DFT results

Within RPBE, rock-salt TaC [Fm-3m] is found to have a c33 of 696 GPa, a c44 of 174 GPa and a c66 of 174 GPa. In experiments on TaC (Fm-3m), the C44 is 190 GPa (B1, single crystal, neutron data).
Within r2SCAN meta-GGA, chalcopyrite cadmium germanium diarsenide is found to have a c33 of 81.4 GPa, a c44 of 42.4 GPa and a c66 of 39.7 GPa. In experiments on it, the C33 is 86.6 GPa (single crystal), the C44 is 43.2 GPa (single crystal) and the C66 is 42.3 GPa (single crystal).
Within SCAN, B1 barium monoselenide is found to have a c33 of 89.7 GPa, a c44 of 16.8 GPa and a c66 of 16.8 GPa.
Within SCAN, Hf2SnC MAX phase [P63/mmc] is found to have a c33 of 272 GPa, a c44 of 107 GPa and a c66 of 93.5 GPa.
Within PBE+D3, WB4 (tungsten tetraboride) [P6_3/mmc, hexagonal] is found to have a c33 of 1010 GPa, a c44 of 170 GPa and a c66 of 225 GPa.
kieserite-type FeSO4·H2O was studied in LAK, where its c33 equals 65.8 GPa, its c44 equals 18.0 GPa and its c66 equals 30.2 GPa.
Within r2SCAN+rVV10, orthorhombic perovskite sodium trifluoromanganate is found to have a c33 of 96.7 GPa, a c44 of 21.2 GPa and a c66 of 28.3 GPa.
α-gadolinium metal was studied in r2SCAN+D3, where its c33 equals 80.4 GPa, its c44 equals 23.6 GPa and its c66 equals 25.6 GPa. When it is measured, the C33 is 71.9 GPa (α, hcp, single crystal, 298 K, adiabatic) and the C44 is 20.8 GPa (hexagonal, single crystal, 298 K).
Within revPBE, V2GeC [P63/mmc] is found to have a c33 of 272 GPa, a c44 of 132 GPa and a c66 of 86.3 GPa.
Within BLYP, skutterudite CeFe4P12 is found to have a c33 of 290 GPa, a c44 of 113 GPa and a c66 of 113 GPa.
AgGeYb [P-62m, hexagonal] was studied in RPBE, where its c33 equals 81.2 GPa, its c44 equals 42.6 GPa and its c66 equals 25.6 GPa. In experiments on it, the C33 is 39.7 GPa (hexagonal, single crystal, 4.2 K, zero field, ultrasonic phase comparison), the C44 is 34.4 GPa (single crystal, 4.2 K, zero magnetic field, ultrasonic phase comparison) and the C66 is 25 GPa (ZrNiAl type, single crystal, 4.2 K, ultrasonic phase comparison).
AlB2-type CrB2 [P6/mmm] was studied in vdW-DF2, where its c33 equals 373 GPa, its c44 equals 115 GPa and its c66 equals 218 GPa. Experimentally, CrB2 (P6/mmm) has a C33 of 343.3 GPa (single crystal, 300 K, rectangular parallelepiped resonance), a C44 of 143.1 GPa (single crystal, 300 K, rectangular parallelepiped resonance) and a C66 of 233.2 GPa (single crystal, 300 K, rectangular parallelepiped resonance).